DFT results

Calculations on Pd1 Ti2 Zn3 (Cmmm) with DFT (r2SCAN) yield a principal EFG component V_zz at the Pd site of 2.76 ×10²¹ V/m², an asymmetry parameter of the electric field gradient at Pd of 0.63, a magnitude of C_Q(Pd) of 44.1 MHz and a highest Pd NQR frequency of 12.4 MHz. With DFT (r2SCAN), we obtain for Pd4 Pt3 Zn1 (C2/m) a net magnetic moment μ of 0.13 Bohr magnetons per atom. With r2SCAN+rVV10, we obtain for C7H5FN2S (P2_1/c) a hole effective mass along b of 2.2 m0, a hole effective mass at 11 degrees from the crystallographic a direction of 5.9 m0 and a hole effective mass at 11 degrees from the direction perpendicular to the ab plane of 31 m0. Calculations on I1 Li1 (Fm-3m) with r2SCAN+rVV10 yield an energy separation between the two highest valence bands of 0.00 eV. With DFT (r2SCAN), we obtain for Ba4Pa3VO12 (Im-3m) an ε″ (interband, 3 eV) of 0.61 and an ε″ (interband, 5 eV) of 1.3. Calculations on Br6 Ca1 Cs2 V1 (R-3m) with r2SCAN+U+rVV10 yield a cell volume per atom of 33.4 Å3/atom. With DFT (r2SCAN), we obtain for Al7 Cu5 Y1 (Imm2) (remark: metallic, and in good metals electrons carry most of the heat) a bulk-to-shear modulus ratio of 1.45, a v_l of 6.64 km/s, a v_t of 3.98 km/s, a Debye sound velocity v_D of 4.41 km/s, a θ_D of 537 K and a κ_min of 1.4 W/m·K. Calculations on Fe2 Ni2 Pd3 (C2/m) with DFT (r2SCAN) yield a resistivity–mean free path product along the worst axis of 13.3 ×10⁻¹⁶ Ω m² and a transport spin polarisation of 76 %. With DFT (r2SCAN), we obtain for Fe8 Nb1 W3 (P3m1) a density of states at the Fermi energy including spin-orbit interaction of 0.58 per eV per atom and a cohesive energy including spin-orbit coupling of 5.40 eV per atom. Calculations on Ga2 Pd4 Sr3 (C2/m) with DFT (r2SCAN) yield a cell volume per atom of 23.2 Å3/atom. Calculations on C3H16N2O8P2 (C2/c) with r2SCAN+rVV10 yield a hole effective mass along b of 22 m0 and a hole effective mass at 10 degrees from the crystallographic a direction of 28 m0. With DFT (r2SCAN), we obtain for As1 Ga1 O6 Yb2 (C2/m) a density of states at the Fermi energy including spin-orbit interaction of 1.19 per eV per atom. With DFT (r2SCAN), we obtain for Cu3 In1 Ni2 (P6/mmm) an In 5p electron count per atom (filled states) of 2.4 and a band center ε_5p − E_F of occupied In states of -3.74 eV. Calculations on Ge2 Rh2 Sr1 (I4/mmm) with DFT (r2SCAN) yield a resistivity–mean free path product along the worst axis of 23.8 ×10⁻¹⁶ Ω m². With DFT (r2SCAN), we obtain for Fe1 Ir6 Rh1 (P4/mmm) an orbital-resolved DOS at E_F for Fe 3d (eV⁻¹ per Fe atom) of 0.52, an orbital-resolved DOS at E_F for Rh 4d (eV⁻¹ per Rh atom) of 0.98 and an orbital-resolved DOS at E_F for Ir 5d (eV⁻¹ per Ir atom) of 0.79. With DFT (r2SCAN), we obtain for Li2Sn2S3 (C2/m) a principal EFG component V_zz at the Li site of -0.049 ×10²¹ V/m², an asymmetry parameter of the electric field gradient at Li of 0.75, a magnitude of C_Q(Li) of 0.048 MHz, a highest Li NQR frequency of 0.026 MHz, a principal EFG component V_zz at the Sn site of -15.3 ×10²¹ V/m² and an asymmetry parameter of the electric field gradient at Sn of 0.00. Calculations on O3 Ru1 Sr1 (Cmmm) with DFT (r2SCAN) (remark: metallic, and in good metals electrons carry most of the heat) yield a bulk-to-shear modulus ratio of 2.09, a v_l of 6.23 km/s, a v_t of 3.37 km/s, a Debye sound velocity v_D of 3.76 km/s, a θ_D of 488 K and a κ_min of 1.4 W/m·K. When O3 Ru1 Sr1 (Pnma) is measured, the longitudinal speed of sound is 6.312 km/s (polycrystal, 295 K, experimental column of Table IV), the transverse speed of sound is 3.083 km/s (polycrystal, 295 K, experimental column of Table IV) and the Debye temperature is 448 K (polycrystal, from elastic constants, speeds of sound). With DFT (r2SCAN), we obtain for Ni1 Pt2 Zn4 (R-3m) a reflectivity (450 nm) of 55 %, a reflectivity (550 nm) of 59 %, a reflectivity (633 nm) of 68 % and a reflectivity (650 nm) of 69 %. With r2SCAN+rVV10, we obtain for Br4 Fr2 Se1 (I4/mmm) an in-plane (ab) electron effective mass of 0.52 m0. With r2SCAN shifted to the HSE06 gap+SOC, we obtain for Bi4 In2 S9 (P-3c1) a n(E ⊥ c) at 589 nm of 4.43 and a RI at 589 nm (along c) of 4.26. Calculations on Ti1 W7 (R-3m) with DFT (r2SCAN) yield a real part of the dielectric constant at a wavelength of 633 nm of -2.6 and an imaginary dielectric function ε_2(633 nm) of 25. Calculations on Cu1 La1 Se3 Sr1 (Cmcm) with r2SCAN+rVV10 yield an electron effective mass along a of 0.43 m0, a m_e*[010] of 1.1 m0 and a m_e*[001] of 1.1 m0. With DFT (r2SCAN), we obtain for Sc5 Tl6 (Immm) a Sc 3d electron count per atom (filled states) of 1.8, a band center ε_3d − E_F of occupied Sc states of -1.57 eV, a Tl 6s electron count per atom (filled states) of 1.4, a band center ε_6s − E_F of occupied Tl states of -6.96 eV, a Tl 6p electron count per atom (filled states) of 2.2 and a band center ε_6p − E_F of occupied Tl states of -2.41 eV. Calculations on Ba5 In2 P6 (Pbam) with r2SCAN+rVV10 yield a shortest P–P distance of 2.25 angstrom, a minimum In–P interatomic distance of 2.57 angstrom and a minimum Ba–P interatomic distance of 3.21 angstrom.